Calculated properties

- NaCu7O4 (C2/m): r2SCAN density 5.410 g/cm^3, ⟨d_NN⟩ 1.862 Å, length of lattice vector a 6.245 Å, length of lattice vector b 5.983 Å, unit-cell edge length c 8.763 Å, conventional unit cell angle β 94.45 degrees
- Au2C3In2 (R3m): r2SCAN density 9.290 g/cm^3, ⟨d_NN⟩ 2.111 Å, length of lattice vector a 3.701 Å, unit-cell edge length c 29.82 Å, In-site bond distance averaged over the first neighbor shell 2.319 Å
- Hf3MgPt2 (P4/mmm): r2SCAN density 14.05 g/cm^3, ⟨d_NN⟩ 2.877 Å, length of lattice vector a 3.487 Å, unit-cell edge length c 9.231 Å, Hf-site bond distance averaged over the first neighbor shell 3.078 Å
- F6SrW (R-3m): PBEsol density 5.909 g/cm^3, ⟨d_NN⟩ 2.046 Å, length of lattice vector a 7.216 Å, unit-cell edge length c 7.207 Å, mean distance between the tungsten site and the 6 closest atoms 1.961 Å
- RhFe (I41/amd): r2SCAN density 9.836 g/cm^3, ⟨d_NN⟩ 2.578 Å, length of lattice vector a 3.645 Å, unit-cell edge length c 8.068 Å, mean distance between the iron site and the 12 closest atoms 2.671 Å
- FeMoSe4 (P2/c): PBEsol density 7.287 g/cm^3, ⟨d_NN⟩ 2.336 Å, length of lattice vector a 5.227 Å, length of lattice vector b 6.845 Å, unit-cell edge length c 5.958 Å, conventional unit cell angle β 90.97 degrees
- NbPt7 (Fm-3m): PBEsol density 19.94 g/cm^3, ⟨d_NN⟩ 2.779 Å, length of lattice vector a 7.861 Å, mean distance between the platinum site and the 12 closest atoms 2.779 Å
- TeZr2 (P63/mmc): r2SCAN density 6.986 g/cm^3, ⟨d_NN⟩ 2.950 Å, length of lattice vector a 3.618 Å, unit-cell edge length c 13.00 Å, mean distance between the zirconium site and the 6 closest atoms 3.041 Å
- Au4BaBi4 (I4/m): PBEsol density 11.95 g/cm^3, ⟨d_NN⟩ 2.852 Å, length of lattice vector a 9.723 Å, unit-cell edge length c 5.177 Å, mean distance between the barium site and the 8 closest atoms 3.329 Å
- Ba4H10Sn (I4/m): HSE06 density 3.878 g/cm^3, ⟨d_NN⟩ 2.587 Å, length of lattice vector a 9.719 Å, unit-cell edge length c 6.148 Å, H-site bond distance averaged over the first neighbor shell 2.881 Å
- Ag2CdSnS4 (Ama2): r2SCAN density 4.852 g/cm^3, ⟨d_NN⟩ 2.456 Å, length of lattice vector a 8.317 Å, length of lattice vector b 8.295 Å, unit-cell edge length c 11.41 Å, mean distance between the cadmium site and the 4 closest atoms 2.563 Å [measured: Ag2CdSnS4 (orthorhombic): density = 4.9521 g/cm³ (X-ray density)]
- RuTa (P4/nmm): r2SCAN (remark: doubtful) density 14.62 g/cm^3 [measured: RuTa (L1_0, P4/mmm): density = 14.83 g/cm³]
- TaIrSi (Pnma): r2SCAN density 15.14 g/cm^3, ⟨d_NN⟩ 2.482 Å, length of lattice vector a 6.400 Å, length of lattice vector b 3.780 Å, unit-cell edge length c 7.274 Å, mean distance between the tantalum site and the 15 closest atoms 2.949 Å [measured: a = 6.381, b = 3.787, c = 7.268 Å (diffraction, on the paper's own axes)]
- Co3Ru (P-6m2): PBEsol density 10.31 g/cm^3, ⟨d_NN⟩ 2.447 Å, length of lattice vector a 2.551 Å, unit-cell edge length c 7.941 Å, mean distance between the ruthenium site and the 12 closest atoms 2.537 Å
- Al7CoNb2Ti2 (Imm2): r2SCAN density 4.763 g/cm^3, ⟨d_NN⟩ 2.715 Å, length of lattice vector a 3.917 Å, length of lattice vector b 3.928 Å, unit-cell edge length c 23.99 Å, mean distance between the niobium site and the 12 closest atoms 2.833 Å
- Ca4Co3Ni (Pmm2): PBEsol density 3.873 g/cm^3, ⟨d_NN⟩ 2.514 Å, length of lattice vector a 3.939 Å, length of lattice vector b 4.289 Å, unit-cell edge length c 10.04 Å, mean distance between the cobalt site and the 2 closest atoms 2.166 Å
- H3P (Ama2): rev-vdW-DF2 density 1.016 g/cm^3, ⟨d_NN⟩ 1.432 Å, mean distance between the phosphorus site and the 3 closest atoms 1.432 Å [measured: H3P (phase not stated): density = 0.896 g/cm³ (103 K)]
- CoFeMn8Zn2 (I4/mmm): PBEsol (remark: not the ground state; doubtful) density 8.584 g/cm^3, ⟨d_NN⟩ 2.448 Å, length of lattice vector a 3.543 Å, unit-cell edge length c 21.11 Å, Mn-site bond distance averaged over the first neighbor shell 2.525 Å
- La5Sb8Sc3 (R-3m): r2SCAN density 5.927 g/cm^3, ⟨d_NN⟩ 3.105 Å, length of lattice vector a 8.956 Å, unit-cell edge length c 21.82 Å, mean distance between the scandium site and the 6 closest atoms 3.048 Å
- FeWP2 (P-6m2): r2SCAN density 9.601 g/cm^3, ⟨d_NN⟩ 2.327 Å, length of lattice vector a 3.253 Å, unit-cell edge length c 22.78 Å
- Ca4CdZn (P4/nmm): PBEsol density 3.110 g/cm^3, ⟨d_NN⟩ 3.193 Å, length of lattice vector a 3.723 Å, unit-cell edge length c 26.05 Å, Ca-site bond distance averaged over the first neighbor shell 3.518 Å
- BaBiNaO6Ti (F-43m), +1% equibiaxial strain in (001): HSE06 density 6.412 g/cm^3, ⟨d_NN⟩ 2.152 Å, shortest Ba–X distance (X in the first shell) 2.857 Å, longest Ba bond length in the first coordination shell 2.880 Å, relative change in the (001) interplanar spacing -0.587 %
- BaCuLa2S5 (I4/mcm): r2SCAN density 4.955 g/cm^3, ⟨d_NN⟩ 2.594 Å, length of lattice vector a 7.942 Å, unit-cell edge length c 13.58 Å, mean distance between the copper site and the 4 closest atoms 2.260 Å
- CsO4PRb2 (I-42m): HSE06 density 3.965 g/cm^3, ⟨d_NN⟩ 2.061 Å, length of lattice vector a 6.587 Å, unit-cell edge length c 7.698 Å, mean distance between the phosphorus site and the 4 closest atoms 1.549 Å
- MgNa2Se4Sn (I-4): r2SCAN density 3.561 g/cm^3, ⟨d_NN⟩ 2.633 Å, length of lattice vector a 6.802 Å, unit-cell edge length c 10.18 Å, mean distance between the sodium site and the 4 closest atoms 2.914 Å
- inverse Heusler Mn2CoGe (F-43m), -0.75% biaxial strain in the (001) plane: PBEsol (remark: doubtful) density 8.940 g/cm^3, ⟨d_NN⟩ 2.442 Å, shortest Co–X distance (X in the first shell) 2.442 Å, longest Co bond length in the first coordination shell 2.442 Å, relative change in the (001) interplanar spacing 1.062 %
- Cs2La2TeSe3 (P3m1): PBEsol density 5.178 g/cm^3, ⟨d_NN⟩ 3.184 Å, length of lattice vector a 4.483 Å, unit-cell edge length c 16.73 Å, mean distance between the tellurium site and the 3 closest atoms 3.189 Å
- Cu2S4SnZn (Fmm2): r2SCAN density 4.605 g/cm^3, ⟨d_NN⟩ 2.320 Å [measured: Cu2S4SnZn (kesterite, I-4): density = 4.56 g/cm³]
- Ge3SiV4Zr4 (Pm): r2SCAN density 6.740 g/cm^3, ⟨d_NN⟩ 2.608 Å, length of lattice vector a 6.830 Å, length of lattice vector b 3.586 Å, unit-cell edge length c 8.195 Å, conventional unit cell angle β 90.17 degrees
- Ni2CuAl4 (I4/mmm): r2SCAN density 5.143 g/cm^3, ⟨d_NN⟩ 2.528 Å, length of lattice vector a 2.755 Å, unit-cell edge length c 24.58 Å, mean distance between the nickel site and the 13 closest atoms 2.587 Å
- Cu2HgSnSe4 (Pmm2): r2SCAN density 6.361 g/cm^3, ⟨d_NN⟩ 2.454 Å [measured: Cu2HgSnSe4 (tetragonal, I-42m): density = 6.47 g/cm³]
- In4AlPBi4 (Imm2): r2SCAN density 6.588 g/cm^3, ⟨d_NN⟩ 2.734 Å, length of lattice vector a 4.553 Å, length of lattice vector b 23.20 Å, unit-cell edge length c 6.457 Å, mean distance between the bismuth site and the 4 closest atoms 2.880 Å